Within r2SCAN+SOC, A15 Cr3Pt [Pm-3n] (at 6 GPa) is found to have a volume of 12.2 Å3/atom. Experimentally, Cr3Pt (Pm-3n) at ambient pressure has a volume of 13.03 Å³/atom (diffraction). Within GW (G₀W₀@r2SCAN), InGaMgO₄ [R3m, No. 160] is found to have a computed smallest valence-to-conduction band gap at the same k-point of 4.038 eV. Within HSE06+D3, SiHF₃ [Cmc2₁, No. 36] (at 3 GPa) is found to have a computed E_gap of 10.17 eV. Within MACE-MPA-0 (machine-learned potential), Rh3CuIn4 [P4/mmm] is found to have a volume of 17.0 Å3/atom. Within PET-MAD-S 1.6+D3(BJ) (machine-learned potential), Bi₃SbS₄F₄ [Pm, No. 6] is found to have a ΔH_f of -1.44 eV per atom. Within DFT-PBEsol, Rb₂SeCl₄Br₂ [I4/mmm, No. 139] is found to have a static k value of 9.0. Y₂Ag₂SeS₃ [Cm, No. 8] was studied in DFT-HSE06, where its mass density equals 4.844 g/cm³, its average nearest-neighbor distance equals 2.614 Å, its unit-cell edge length a equals 15.38 Å, its cell length b equals 4.051 Å, its cell length c equals 7.051 Å and its β angle of the conventional unit cell equals 117.4 degrees. Within vdW-DF-cx, Sc₂GaN₃ [Immm, No. 71] (-1.2% biaxial strain in the (001) plane) is found to have a computed E_gap of 0.71 eV. Within DFT (LDA), SrCr₂C₂ [I4/mmm, No. 139] is found to have a computed E_gap of 0.00 eV. Ta₆AgPd₃ [Amm2, No. 38] was studied in DFT-r2SCAN, where its min. optical phonon freq. at Γ (imag. as negative) equals 63.97 cm^-1. Within DFT-PBEsol, TiIrCoGe [I-4m2, No. 119] is found to have a C44 of 73.03 GPa and a Poisson's ratio (Hill) of 0.360. Within DFT-PBEsol, Ir₂InGe [P4/mmm, No. 123] is found to have a ΔH_f of -0.12 eV per atom. Within DFT-HSE06, NiAlSn [F-43m, No. 216] (remark: without LO-TO splitting) is found to have an ω_max(Γ) of 246 cm^-1. Within DFT-HSE06, Cd₄SSe₂Te [P-4m2, No. 115] is found to have a volume of 29.5 Å3/atom. Na₂K₂SSe [P4mm, No. 99] was studied in AK13, where its computed smallest valence-to-conduction band gap at the same k-point equals 5.762 eV. Hf₃Se₂ [I4/mmm, No. 139] was studied in DFT (LDA), where its min. optical phonon freq. at Γ (imag. as negative) equals 73.03 cm^-1. Na2Tl2Se5S [Cm] was studied in DFT-r2SCAN (remark: doubtful: it relaxed to a cell whose proportions differ from the given one's by over 8%), where its volume equals 28.9 Å3/atom. ScInO₃ [R-3, No. 148] was studied in DFT-PBEsol, where its Voigt–Reuss–Hill shear modulus equals 72.28 GPa, its E_Hill equals 190.8 GPa, its C11 equals 300.7 GPa, its C12 equals 156.5 GPa and its C13 equals 116.7 GPa. WN [P6₃mc, No. 186] was studied in SG4, where its ΔH_f equals -0.33 eV per atom. Measurements on WN (δ, WC-type, P-6m2) find a formation enthalpy of -24.5 kJ/mol (298 K). BaNi₂Cu₃ [P6/mmm, No. 191] was studied in PET-OMat-S (machine-learned potential), where its Voigt–Reuss–Hill shear modulus equals 34.93 GPa, its E_Hill equals 92.39 GPa, its C11 equals 110.9 GPa, its C12 equals 62.11 GPa, its C13 equals 72.48 GPa and its C33 equals 164.7 GPa. Within DFT-r2SCAN, Ti2S [P63/mmc] (on the lattice of Hf2S) is found to have a N(E) within ~0.2 eV of E_F of 0.938 states/eV per atom. Si₄GeSn₃ [Pmm2, No. 25] (at 2 GPa) was studied in rev-vdW-DF2, where its N(E) within ~0.2 eV of E_F equals 0.046 states/eV per atom. Within DFT-PBEsol, Y₅SbAs₄ [Immm, No. 71] is found to have a min. optical phonon freq. at Γ (imag. as negative) of 66.10 cm^-1. trigonal Se [P3₁21, No. 152] (at 4 GPa) was studied in rev-vdW-DF2, where its volume equals 22.5 Å3/atom. Measurements on Se (P3221) at ambient pressure find a volume of 27.10 Å³/atom (diffraction).